Q: What does TASK give for C8H6N2O2Te4 [P-1]?
A: The average DOS within approximately ±0.4 eV of the Fermi level is 0.080 states/eV per atom.

Q: What does PET-OMAD-S (machine-learned potential) give for CdHg2S2Se [R3m]?
A: The volume per atom is 26.2 Å3/atom.

Q: What does LDA give for CH2ClI [Pna21] (+0.5% (001) biaxial strain)?
A: The average electron effective mass is 1.63 mₑ.

In experiments on Bi2Te3 (R-3m), the volume is 33.95 Å³/atom (diffraction).
Task: estimate the PBEsol result for Bi2Te3 [R-3m].
Answer: volume per atom 32.3 Å3/atom